{"formula": "WPd2NiGe2", "sg": "P-4m2", "xc": "rMS-RPBEl", "D(E) averaged from about 0.2 eV below to about 0.2 eV above E_F [states/eV per atom]": 1.006}
{"formula": "IrCoRhAl4", "sg": "Amm2, No. 38", "case": "biaxially strained by +2% in the (001) plane, cell otherwise fixed", "xc": "BEEF-vdW", "D(E) averaged from about 0.2 eV below to about 0.2 eV above E_F [states/eV per atom]": 0.483, "energy difference ΔE with respect to the unstrained lattice [meV/atom]": 12.88, "direction-averaged in-plane stress σ_ip (positive for tension) [GPa]": 6.840}
{"formula": "Na2TiWN4", "sg": "I-4, No. 82", "xc": "MS-PBEl", "cell volume per atom [Å3/atom]": 15.1}
{"formula": "TiHf2TaSi4", "sg": "Pmmm, No. 47", "xc": "DFT (r2SCAN)", "formation energy [eV atom⁻¹]": -0.39}
{"formula": "SrMnZnAs", "sg": "P4/nmm", "xc": "MACE-MPA-0 (machine-learned potential)", "lowest zone-center optical phonon frequency (negative if imaginary) [1/cm]": 33.92}
{"formula": "HfZr2STe5", "sg": "Cm, No. 8", "xc": "r²SCAN+D3(BJ)", "formation energy [eV atom⁻¹]": -1.17}
{"formula": "PdCrSe4", "sg": "P2/m", "case": "spins alternating (100) planes", "xc": "hybrid DFT (HSE06)", "maximum spin magnetic moment on a single atom [μB]": 3.089}
{"formula": "Zr6FeSb2", "sg": "P-62m, No. 189", "xc": "MACE-MPA-0 (machine-learned potential)", "cell volume per atom [Å3/atom]": 21.2}
{"formula": "CH3Cl3Sn", "sg": "Pnma, No. 62", "case": "+1.2% [001]/[010] shear strain", "xc": "r²SCANh", "theoretical VBM–CBM gap [eV]": 5.03}
{"formula": "CoCuAl3", "sg": "I4mm, No. 107", "case": "lattice parameters set to RuCuAl3 values", "xc": "v2-sregTM", "net magnetization [μB/atom]": 0.17}
{"formula": "LaSn2BiO6", "sg": "R-3", "xc": "HSE06@PBE", "theoretical direct band gap [eV]": 2.381}
{"formula": "Au5Al", "sg": "P4/mmm, No. 123", "case": "under biaxial strain of -0.8% in the (001) plane", "xc": "SevenNet-l3i5 (machine-learned potential)", "energy difference ΔE with respect to the unstrained lattice [meV/atom]": 0.445, "direction-averaged in-plane stress σ_ip (positive for tension) [GPa]": -0.485}
{"formula": "V6CSb", "sg": "R-3, No. 148", "xc": "hybrid DFT (HSE06)", "formation energy [eV atom⁻¹]": -0.20}
{"formula": "Ti3Cu4", "sg": "I4/mmm, No. 139", "case": "+1.5% uniaxial deformation along [110]", "xc": "SOGGA", "D(E) averaged from about 0.2 eV below to about 0.2 eV above E_F [states/eV per atom]": 0.548, "DOS spin polarization near E_F [%]": 4.08, "maximum spin magnetic moment on a single atom [μB]": 0.233, "observed": "unstrained Ti3Cu4 (I4/mmm): ordered moment = 0.17 μB (single crystal, for Ti, 5 K, single-crystal neutron diffraction)"}
{"formula": "Pt5Cu", "sg": "P4/mmm", "xc": "DFT (r2SCAN)", "calculated density [g/cm³]": 19.53, "average distance from each atom to its closest neighbor [angstrom]": 2.706, "unit-cell parameter a [angstrom]": 2.770, "c-axis length [angstrom]": 11.51, "minimum nearest-neighbour distance for Pt [angstrom]": 2.642}
{"formula": "TiMnTe4", "sg": "C2/m, No. 12", "case": "under biaxial strain of +1.6% in the (100) plane", "xc": "r²SCAN+rVV10", "D(E) averaged from about 0.2 eV below to about 0.2 eV above E_F [states/eV per atom]": 0.402, "DOS spin polarization near E_F [%]": 54.60, "maximum spin magnetic moment on a single atom [μB]": 3.725, "energy difference ΔE with respect to the unstrained lattice [meV/atom]": 2.555, "direction-averaged in-plane stress σ_ip (positive for tension) [GPa]": 0.993}
{"formula": "MgZnSiAl2", "sg": "I4mm, No. 107", "case": "+2% uniaxial deformation along [110]", "xc": "DFT (r2SCAN)", "remark": "doubtful", "refractive index n (λ = 193 nm)": 0.364}
{"formula": "MgCoSn", "sg": "P4/nmm, No. 129", "xc": "DFT (PBEsol)", "lowest zone-center optical phonon frequency (negative if imaginary) [1/cm]": 98.87}
{"formula": "Ti4CuAl", "sg": "P4/mmm", "case": "-0.75% biaxial strain in the (110) plane", "xc": "DFT (r2SCAN)", "cell volume per atom [Å3/atom]": 15.8}
{"formula": "CBr3F3Ge", "sg": "C2/m, No. 12", "xc": "HSE06+D3", "unit-cell parameter a [angstrom]": 12.59, "b-axis length [angstrom]": 9.746, "c-axis length [angstrom]": 6.845, "calculated density [g/cm³]": 3.018, "average distance from each atom to its closest neighbor [angstrom]": 1.774, "conventional unit-cell parameter β [°]": 91.42}
{"formula": "BaCeCo2O6", "sg": "P4/mmm, No. 123", "xc": "DFT (r2SCAN)", "remark": "doubtful", "net magnetization [μB/atom]": 0.32}
{"formula": "KClF6", "sg": "R-3m", "xc": "DFT (r2SCAN)", "remark": "doubtful", "m_e* [m_e]": 1.75}
{"formula": "Ir3Co2", "sg": "I4/mmm, No. 139", "xc": "PET-OMat-S (machine-learned potential)", "lowest zone-center optical phonon frequency (negative if imaginary) [1/cm]": 85.43}
{"formula": "MoRuCo", "sg": "Amm2, No. 38", "case": "under biaxial strain of -0.5% in the (001) plane", "xc": "DFT-LDA", "D(E) averaged from about 0.2 eV below to about 0.2 eV above E_F [states/eV per atom]": 0.982}
{"formula": "LaSc4Ga5", "sg": "P4/mmm", "xc": "MS2", "D(E) averaged from about 0.2 eV below to about 0.2 eV above E_F [states/eV per atom]": 0.461}
{"formula": "In3Al2P5", "sg": "R3m, No. 160", "case": "under biaxial strain of -1% in the (11-20) plane", "xc": "DFT (r2SCAN)", "m_e* [m_e]": 0.39}
{"formula": "CuCd2AlTe4", "sg": "I-42m, No. 121", "xc": "DFT (PBEsol)", "lowest zone-center optical phonon frequency (negative if imaginary) [1/cm]": 44.51}
{"formula": "Hf2IrPdSi2", "sg": "P21/c", "xc": "optPBE-vdW", "D(E) averaged from about 0.4 eV below to about 0.4 eV above E_F [states/eV per atom]": 0.459}
{"formula": "Rh2HgGa", "sg": "P42/mmc, No. 131", "xc": "SevenNet-0 (machine-learned potential)", "formation energy [eV atom⁻¹]": -0.24}
{"formula": "MgNi2Zn3Si2", "sg": "P3m1, No. 156", "xc": "PET-OMat-S (machine-learned potential)", "K_0 [GPa]": 103}
{"formula": "ZrMoGaC", "sg": "P3m1, No. 156", "xc": "hybrid DFT (HSE06)", "formation energy [eV atom⁻¹]": -0.52}
{"formula": "Pd5ZnBi", "sg": "P4/mmm", "case": "+3% biaxial strain in the (001) plane", "xc": "hybrid DFT (HSE06)", "remark": "doubtful", "D(E) averaged from about 0.2 eV below to about 0.2 eV above E_F [states/eV per atom]": 0.266}